Computed values

Calculations on osarsite (OsAsS) in P21/c, monoclinic with PBEsol yield an average distance from the Os site to its 7 nearest neighbors of 2.463 Å.
With PBEsol, we obtain for tetragonal GeS2 in I-42d a lowest zone-centre optic mode frequency (negative when imaginary) of 90.80 cm⁻¹, an average lattice thermal conductivity at 300 K of 4.599 W/mK, a phonon thermal conductivity perpendicular to the c-axis at 300 K of 3.865 W/mK, a lattice thermal conductivity parallel to c (300 K) of 6.067 W/mK and a κ_l,avg (300 K, no isotope scattering) of 4.706 W/mK.
Calculations on VRuSi in F-43m, cubic with PBEsol yield a crystallographic density D_x of 6.600 g/cm^3, a mean NN distance of 2.450 Å, a cell length a of 5.659 Å and an average distance from the Ru site to its 8 nearest neighbors of 2.450 Å.
Calculations on ilmenite-type NaNbO3 in R-3 with PBE yield a volume per atom of 13.3 Å^3/atom. When NaNbO3 (R-3) is measured, the volume is 12.83 Å³/atom (diffraction).
Calculations on indium(I) iodide in Cmcm, orthorhombic with PBEsol yield a polycrystalline transverse sound velocity of 1.384 km s⁻¹ and a θ_D from elastic constants of 140.8 K.
Calculations on Pb2CdSTe2 in P-3m1, trigonal with PET-OMAD-S (machine-learned potential) yield a bulk modulus B_0 of 48 GPa.
With HSE06, we obtain for ScInN2 in P4/mmm, tetragonal (+5.4% [001]/[110] shear strain) a computed smallest valence-to-conduction band gap at the same k-point of 1.697 eV.
With PBEsol, we obtain for hcp yttrium in P63/mmc, hexagonal (under 1 GPa) (remark: without LO-TO splitting) a highest phonon wavenumber at q = 0 (without LO–TO splitting) of 156 cm⁻¹.
Calculations on rock salt strontium telluride with PBEsol (remark: without LO-TO splitting) yield a highest phonon wavenumber at q = 0 (without LO–TO splitting) of 120 cm⁻¹.
With PBEsol, we obtain for CsCl-type CsBr in Pm-3m (at 8 GPa) a volume per atom of 29.6 Å^3/atom.
With PBEsol, we obtain for 3C-SiC in F-43m an electron band mass of 0.29 m_e. Measurements on SiC (F-43m) find an electron mass of 0.31 m_e (zincblende).
Calculations on Ti2CSn in P63/mmc (on the lattice of Ti2CGe) with PBEsol yield an electronic density of states near the Fermi level (within about 0.2 eV) of 0.377 states/eV per atom.
Calculations on InAlN2 in R3m, rhombohedral ((0001) in-plane biaxial strain of +1.5%) with PBE yield an electron band mass of 0.13 m_e.
With LDA, we obtain for Rb3TaO8 in I-42m, tetragonal an electron band mass of 1.32 m_e.
Calculations on TiMoN in I41md, tetragonal (same cell size and shape as WMoN) with r2SCAN yield an electronic density of states near the Fermi level (within about 0.2 eV) of 0.662 states/eV per atom, a Drude plasma energy ħω_p averaged over directions of 3.364 eV, a ħω_p,ab of 3.613 eV, an unscreened plasma frequency along c of 2.803 eV, a direction-averaged resistivity scaling figure of merit (ρ_0λ) of 13.33 10⁻¹⁶ Ω m² and a (ρλ)_ab of 12.41 10⁻¹⁶ Ω m².
Calculations on AlBNAs in R3m, rhombohedral with PBEsol (remark: without LO-TO splitting) yield a highest phonon wavenumber at q = 0 (without LO–TO splitting) of 870 cm⁻¹.
With PBEsol, we obtain for zinc-blende GaP in F-43m (-2.4% biaxial strain in the (001) plane) a Hill-averaged Poisson ratio of 0.265, a speed of sound (longitudinal, polycrystalline) of 6.256 km s⁻¹, a polycrystalline transverse sound velocity of 3.537 km s⁻¹ and a θ_D from elastic constants of 434.8 K. In experiments on unstrained GaP (F-43m), the Poisson's ratio is 0.305 (298 K), the longitudinal speed of sound is 6.32 km/s (298 K) and the transverse speed of sound is 3.75 km/s. In experiments on unstrained GaP (zincblende, F-43m), the Debye temperature is 450 K (0 K).
With PBEsol, we obtain for NaCl-type yttrium monoselenide a cell length a of 5.687 Å, a crystallographic density D_x of 6.061 g/cm^3, a mean NN distance of 2.844 Å and an average distance between Se and its 6 nearest neighbours of 2.844 Å. Experimentally, it has a = 5.711 Å.
With PET-OMAD-S (machine-learned potential), we obtain for sulvanite-type copper vanadium selenide (remark: doubtful) an average lattice thermal conductivity at 300 K of 7.172 W/mK and a κ_l,avg (300 K, no isotope scattering) of 7.330 W/mK. In the lab, it shows a thermal conductivity of 4.27 W/(m K) (295 K, laser flash).
Calculations on zinc blende gallium(III) arsenide with PBEsol yield a Voigt–Reuss–Hill shear modulus of 42.96 GPa, an E_VRH of 106.9 GPa, an elastic constant C11 of 109.6 GPa, an elastic constant C12 of 49.78 GPa and an elastic constant C44 of 54.73 GPa. When it is measured, the shear modulus is 46.6 GPa, the Young's modulus is 117 GPa, the C11 is 118 GPa (293 K), the C12 is 53.2 GPa and the C44 is 59.5 GPa (298 K).
With HSE06@PBE, we obtain for rock salt lead(II) selenide (+3% uniaxial deformation along [001]) a computed bandgap energy of 0.60 eV. Experimentally, unstrained PbSe (halite, Fm-3m) has a band gap of 0.27 eV.
Calculations on delafossite copper(I) aluminate in R-3m, rhombohedral (under 6 GPa) with PBEsol yield a cell length a of 2.812 Å, a lattice parameter c of 16.84 Å, a crystallographic density D_x of 5.293 g/cm^3, a mean NN distance of 1.853 Å, a min. Cu–1NN distance of 1.841 Å and a maximum distance from Cu to its first-shell neighbors of 1.841 Å. As measured, CuAlO2 (R-3m) at ambient pressure has a = 2.858, c = 16.929 Å (powder X-ray diffraction). As measured, CuAlO2 (delafossite, R-3m) at ambient pressure has a density of 5.06 g/cm³.
With HSE06@PBE, we obtain for NaP3 in R-3m a computed smallest valence-to-conduction band gap at the same k-point of 1.246 eV.
Calculations on 2H-silver gallium oxide with WC yield a computed bandgap energy of 0.59 eV. Measurements on AgGaO2 (β, cristobalite type) find a band gap of 2.18 eV.